First-principles data

Compound & Symmetry & measured & Theory & Remark & Result \\
\hline
CoHfCl$_6$ & P-31c, trigonal & - & r²SCAN+U+rVV10 & - & total magnetic moment per atom 0.00 μB/atom \\
Li$_2$MnSe$_2$ & Fdd2, orthorhombic & - & r²SCAN+rVV10 & - & maximum altermagnetic splitting ΔE$_{max}$ 0.18 eV; average altermagnetic (AM) splitting of opposite-spin bands 0.029 eV; energy of the lowest non-altermagnetic order relative to the lowest altermagnetic order 22.4 meV per magnetic atom \\
EuGe & P4/mmm, tetragonal & - & GGA-PBE & - & E$_f$ -0.60 eV atom⁻¹ \\
La$_3$TiBi$_5$ & P6$_3$/mcm, hexagonal & volume 29.26 Å³/atom (293 K, diffraction) & r²SCAN & - & mean atomic volume 30.1 Å³ per atom \\
Na2Fe2Se3S & C2 & - & r²SCAN+rVV10 & - & theoretical density 3.55 g/cm^3; E$_{hull}$ (compound itself excluded from the hull) 30 meV/atom; cohesive energy per atom 3.68 eV atom⁻¹ \\
RbB$_2$O$_3$F & P321, trigonal & - & r²SCAN & - & incompressibility 50 GPa \\
Mn2HgPo4 & Fd-3m & - & r²SCAN & - & E$_f$ -0.18 eV atom⁻¹ \\
Li$_2$Mn$_3$CuP$_3$ & Pmmn, orthorhombic & - & r²SCAN & - & total magnetic moment per atom 0.00 μB/atom \\
LiTiFeH$_6$ & F-43m, cubic & - & r²SCAN & - & mean atomic volume 6.4 Å³ per atom \\
InI$_3$ & Pmmn, orthorhombic & InI3 (P21/c): density 4.68 g/cm³, cohesive energy 2.06 eV per atom (heats of formation) & r²SCAN+rVV10 & - & theoretical density 4.76 g/cm^3; cohesive energy per atom 2.32 eV atom⁻¹ \\
Ca$_2$NiIrO$_6$ & C2/m, monoclinic & - & r²SCAN & - & theoretical density 6.27 g/cm^3; E$_{hull}$ (compound itself excluded from the hull) 23 meV/atom; cohesive energy per atom 5.22 eV atom⁻¹ \\
Li$_5$Fe$_3$O$_8$ & P1, triclinic & - & r²SCAN+U & - & largest local moment 3.81 μ_B; magnetization 0.00 T; energy of the lowest non-ferromagnetic order relative to the ferromagnetic state -19 meV per magnetic atom \\
AgTe$_3$ & Im-3m, cubic & - & r²SCAN & - & theoretical density 7.13 g/cm^3; E$_{hull}$ (compound itself excluded from the hull) 28 meV/atom; cohesive energy per atom 2.43 eV atom⁻¹; density of states at the Fermi energy 0.63 per eV per atom \\
KAsO$_2$ & Pbcm, orthorhombic & volume 18.03 Å³/atom (diffraction) & GGA-PBE & - & mean atomic volume 19.6 Å³ per atom \\
L21 ScCo$_2$Sn & - & - & GGA-PBE & - & theoretical density 7.81 g/cm^3; E$_{hull}$ (compound itself excluded from the hull) -28 meV/atom; cohesive energy per atom 4.72 eV atom⁻¹; density of states at the Fermi energy 0.37 per eV per atom \\
AgLuS$_2$ & I4$_1$md, tetragonal & - & GGA-PBE & - & theoretical density 6.72 g/cm^3; E$_{hull}$ (compound itself excluded from the hull) 32 meV/atom; cohesive energy per atom 4.47 eV atom⁻¹ \\
BaCu$_4$As$_2$ & R-3m, rhombohedral & - & r²SCAN & - & theoretical density 7.18 g/cm^3; E$_{hull}$ (compound itself excluded from the hull) 47 meV/atom; cohesive energy per atom 3.73 eV atom⁻¹; density of states at the Fermi energy 0.223 per eV per atom \\
η-phase (Nb$_3$Ni$_2$Si) & - & - & r²SCAN & - & total magnetic moment per atom 0.00 μB/atom \\
CsTl4Cl5 & Cmmm & - & GGA-PBE & - & theoretical density 5.46 g/cm^3; E$_{hull}$ (compound itself excluded from the hull) 42 meV/atom; cohesive energy per atom 2.79 eV atom⁻¹ \\
Rb$_2$CoCl$_6$ & Fm-3m, cubic & - & r²SCAN+U & the magnetic order is undecided & largest local moment 0.13 μ_B; magnetization 0.05 T; absolute value of the spin polarization at E$_F$ 81 %; energy of the lowest non-ferromagnetic order relative to the ferromagnetic state 2 meV per magnetic atom \\
Cr$_2$OF$_5$ & I-4m2, tetragonal & - & r²SCAN+U & the magnetic order is undecided & total magnetic moment per atom 0.62 μB/atom \\
U$_3$ZrN$_4$ & Pm-3m, cubic & - & r²SCAN & - & total magnetic moment per atom 0.00 μB/atom \\
RbSnBi & Pnma & - & GGA-PBE & - & theoretical density 5.27 g/cm^3; E$_{hull}$ (compound itself excluded from the hull) -6 meV/atom; cohesive energy per atom 2.41 eV atom⁻¹; density of states at the Fermi energy 0.06 per eV per atom \\
cubic double perovskite Sr$_2$CaWO$_6$ & - & Sr2CaWO6 (P21/c): band gap 3.6 eV (powder, diffuse reflectance) & r²SCANh & - & calculated direct band gap 4.18 eV; theoretical density 5.87 g/cm^3; E$_{hull}$ (compound itself excluded from the hull) 67 meV/atom \\